First-principles data

AgTaCl₆ (space group R3̄) | HISS | calculated smallest direct gap 3.911 eV
SnGe₃Se₃Te (space group Pm), -2.4% biaxial strain parallel to (001), zero out-of-plane strain | hybrid DFT (HSE06) | calculated smallest direct gap 0.866 eV
Mg₂ZnO₃ (space group I4/mmm), under uniaxial strain of +0.8% in the [001] direction | HSEsol | calculated smallest direct gap 5.045 eV
scheelite-type CaMoO₄ (space group I4₁/a), +3% (110) biaxial strain | DFT (LDA) | calculated smallest direct gap 3.308 eV; vs experiment: unstrained CaMoO4 (tetragonal scheelite, I41/a): band gap 4.5 eV (single crystal, optical absorption)
CdZn3SeTe3 (space group Pmm2), on the lattice of MgZn3SeTe3 | hybrid DFT (HSE06) | calculated smallest direct gap 1.962 eV
B2AsSb (space group R3m) | DFT (r2SCAN) | calculated smallest direct gap 1.297 eV
Zn₄SSe₂Te (space group Pmm2), applied [100]–[010] shear of +3.6% | DD-PBE0 | calculated smallest direct gap 1.989 eV
Na3LiSr2O4 (space group Cm), +2% biaxial strain in the (100) plane, other dimensions held | optB88-vdW | calculated smallest direct gap 2.739 eV